| crystal | symmetry | case | theory | remark | volume [Å³/atom] | lab value |
|---|---|---|---|---|---|---|
| Ge5Si | Imm2, no. 44 | - | DFT (LDA) | - | 21.4 | - |
| SnGe | R3m, no. 160 | - | GFN1-xTB (tight binding) | - | 28.5 | - |
| MgZnSe2 | R3m, no. 160 | pressure: 0.5 GPa | DFT-PBEsol | - | 24.0 | - |
| Mg3BIn | Pm-3m | - | DFT-PBE | - | 20.1 | - |
| PbZnS2 | P3m1, no. 156 | - | PET-MAD-S 1.6 (machine-learned potential) | doubtful: it relaxed to a cell whose proportions differ from the given one's by over 8% | 24.5 | - |
| SrNi2Ge2 | I4/mmm, no. 139 | +3% uniaxial strain parallel to [001] | PET-OMat-S (machine-learned potential) | - | 18.3 | - |
| GaAl3O6 | R3, no. 146 | -1% uniaxial strain parallel to [0001] | MACE-MPA-0 (machine-learned potential) | - | 9.0 | - |
| elemental antimony | Pm-3m, no. 221 | pressure: 1 GPa | LAK | - | 31.1 | Sb (Pm-3m) at ambient pressure: volume = 31.55 Å³/atom (diffraction) |
| GeSi8C | Imm2, no. 44 | - | GFN1-xTB (tight binding) | - | 19.6 | - |
| W3MoSe8 | Pmm2 | at 1.5 GPa | SevenNet-l3i5+D3(BJ) (machine-learned potential) | - | 19.4 | - |
| Cs2NaGaF6 | Fm-3m, no. 225 | - | PBE+D3(BJ) | - | 16.8 | - |
| A15 Nb3Pt | Pm-3n, no. 223 | (001) biaxial strain, ε = +1% | DFT-PBEsol | - | 17.1 | unstrained Nb3Pt (Pm-3n): volume = 17.13 Å³/atom (diffraction) |
| GaInN2 | P4/nmm, no. 129 | - | PET-MAD-S 1.6 (machine-learned potential) | - | 11.1 | - |
| CsSb2Se4 | P-1, no. 2 | (001) biaxial strain, ε = +1% | DFT-PBEsol | - | 30.2 | - |
| GeSnO4 | Pmn2_1, no. 31 | - | rigid-ion Morse (force field) | - | 10.6 | - |
| ZrGe2SiO8 | Cmmm, no. 65 | (001) biaxial strain, ε = +1.6% | rigid-ion Morse (force field) | - | 10.2 | - |
| indium(III) phosphide | - | (001) biaxial strain, ε = -1% | rev-vdW-DF2 | - | 25.8 | unstrained InP (F-43m): volume = 25.41 Å³/atom (diffraction) |
| Ge7SeTe6 | R3, no. 146 | (0001) biaxial strain, ε = -3.6% | PET-MAD-S 1.6 (machine-learned potential) | - | 27.4 | - |
| PbZnTe2 | P-4m2, no. 115 | - | DFT-PBEsol | - | 36.0 | - |
| Mg2CdO3 | Immm, no. 71 | - | DFT-PBE | - | 11.1 | - |
| Zr4CoHg | I422 | - | DFT-PBEsol | - | 19.6 | - |
| Nb2AsP | Imm2, no. 44 | (001) biaxial strain, ε = -1.5% | PET-OMat-S (machine-learned potential) | - | 16.8 | - |
| Mn3Ge | Pm-3m | - | PET-OMat-S (machine-learned potential) | - | 12.2 | - |
| RbFeMo2O8 | P-3m1 | +1.5% uniaxial strain along [1-100] | DFT (LDA) | - | 15.5 | - |